Calculated properties

When hexagonal CdTe is calculated with r²SCAN, the calculated VBM–CBM gap is 1.19 eV. In experiments on CdTe (wurtzite, P63mc), the band gap is 1.53 eV (nanostructure, micro-photoluminescence).
We ran TASK on MgGeN2 [R-3m] and found that its calculated VBM–CBM gap is 3.86 eV. Experimentally, MgGeN2 (Pna21) has a band gap of 4.28 eV (film, optical transmittance).
We ran HSE06@PBE on hexagonal LiO (biaxially strained by -3% in the (11-20) plane) and found that its calculated VBM–CBM gap is 4.59 eV. As measured, unstrained LiO (P63/mmc) has an optical gap of 3.0 eV (powder, 295 K, UV/Vis diffuse reflectance).
We ran HSE on HGaO2 [Pnnm] (fixed HAlO2 cell) and found that its calculated VBM–CBM gap is 6.61 eV. Experiment gives HGaO2 (Pnma) a band gap of 4.9 eV (nanostructure, UV-vis absorption).
When rock-salt LiCl [Fm-3m] is calculated with WC, the calculated VBM–CBM gap is 6.50 eV. Experiment gives it a band gap of 9.4 eV.
When α-Ti [P63/mmc] (-3.6% biaxial strain in the (0001) plane) is calculated with r²SCAN, the calculated VBM–CBM gap is 0.00 eV. In the lab, unstrained Ti (P63/mmc) shows a band gap of 0 eV (a metal, no gap).
We ran r²SCAN on Be [P63/mmc] (biaxially strained by +0.75% in the (10-10) plane) and found that its calculated VBM–CBM gap is 0.00 eV. When unstrained Be (P63/mmc) is measured, the band gap is 0 eV (a metal, no gap).
When Si3NbN4 [Pm-3m] is calculated with r²SCAN, the calculated VBM–CBM gap is 0.00 eV.